Calculated properties

compound & symmetry & case & theory & result & lab value \\
\hline
hexagonal ReB2 & P63/mmc & at 8 GPa & DFT-r2SCAN & mean atomic volume 8.9 Å³ per atom & ReB2 (P63/mmc) at ambient pressure: volume 9.08 Å³/atom (diffraction) \\
Fe3NiB2 & Fmm2 & -2% biaxial strain in the (001) plane & DFT-PBEsol & magnetic moment 0.84 μB/atom & - \\
LiCaN & Pnma & +1% biaxial strain in the (001) plane & vdW-DF & mean atomic volume 15.1 Å³ per atom & - \\
TiMoS$_{4}$ & P-6m2, hexagonal & at a pressure of 0.5 GPa & PBE+D3(BJ) & cell length a 3.213 Å; cell length c 11.81 Å; density 4.279 g/cc; average nearest-neighbour interatomic distance 2.407 Å; avg. NN distance at the Ti site (6 neighbors) 2.402 Å & - \\